DFT results

Task: estimate the CHGNet 0.3.0 (machine-learned potential) result for chalcopyrite magnesium silicon nitride (space group I-42d, No. 122) (under biaxial strain of -3.6% in the (001) plane, other dimensions fixed) (remark: without LO-TO splitting).
Answer: top optical phonon 818 cm⁻¹
Experimentally, unstrained MgSiN2 (wurtzite-derived orthorhombic, Pna21) has a highest zone-centre phonon of 1026 cm⁻¹ (powder, Raman).

Q: What does r²SCAN give for WHfCSi (space group R3m, No. 160)?
A: The volume is 14.2 Å³ per atom.

Task: estimate the PBE result for Fe2W (space group P63/mmc) (remark: doubtful: it includes the strain energy of another functional's geometry).
Answer: energy of formation 0.00 eV per atom

Q: What does WC give for HfW3C2 (space group P6_3/mmc, No. 194) (under biaxial strain of +2% in the (0001) plane, other dimensions fixed)?
A: The density of states within about 0.4 eV of the Fermi level is 0.778 states/eV per atom, the energy relative to the unstrained cell is 18.39 meV/atom and the mean in-plane stress, positive in tension is 10.82 GPa.

Q: What does rev-vdW-DF2 give for PAsO4 (space group Pnma, No. 62) (-3% (100) biaxial strain)?
A: The mean electron mass is 1.18 electron masses.

Q: What does BLYP give for cubic silver oxide (remark: without LO-TO splitting)?
A: The top optical phonon is 482 cm⁻¹.
Measurements on Ag2O (Pn-3m) find a highest zone-centre phonon of 540 cm⁻¹ (powder, 300 K, far-infrared absorption).

Q: What does PBE give for CaMnF4 (space group I4/mcm) (-1.2% biaxial strain in the (001) plane)?
A: The net moment is 0.83 μB per atom.

Task: estimate the PBEsol result for TaOS (space group Pmn2_1, No. 31) (pressure: 1.5 GPa).
Answer: volume 15.1 Å³ per atom

Q: What does PBEsol give for a 2D form of RuNbTe4?
A: The mean distance to the nearest neighbour is 2.682 Å, the height between the outermost atoms is 3.803 Å, the lattice constant a is 3.660 Å, the lattice constant b is 5.987 Å and the mean distance from the Ru site to its 6 nearest neighbours is 2.668 Å.

Q: What does PBEsol give for Co2Pd (space group P4/mmm, No. 123)?
A: The energy of formation is 0.83 eV per atom.

Task: estimate the PET-MAD-S 1.6 (machine-learned potential) result for cubic rhenium trioxide.
Answer: longitudinal speed of sound in a polycrystal 7.621 km/s, transverse speed of sound in a polycrystal 4.206 km/s and elastic Debye temperature 591.3 K
In the lab, it shows a Debye temperature of 576.1 K (cubic, single crystal, 293 K, from elastic constants, from Hill average of single-crystal elastic constants, resonance).

Q: What does PBEsol give for Fe13Mn3 (space group P4/mmm, No. 123)?
A: The net moment is 1.88 μB per atom.

Q: What does PBE give for Ga2PF (space group R3m)?
A: The mean electron mass is 0.10 electron masses.

Task: estimate the r²SCAN result for ordered HgBeS1.5Se0.5 (space group P3m1, No. 156).
Answer: hole mass (harmonic mean over directions) 0.394 m_e

Task: estimate the PET-OMAD-S (machine-learned potential) result for hcp Fe (space group P63/mmc) (+3% uniaxial strain along [11-20]).
Answer: lowest optical phonon at the zone centre (negative if imaginary) 249.4 cm⁻¹

Task: estimate the MACE-MPA-0 (machine-learned potential) result for MgCoO2 (space group P3m1, No. 156) (remark: not the ground state).
Answer: volume 12.3 Å³ per atom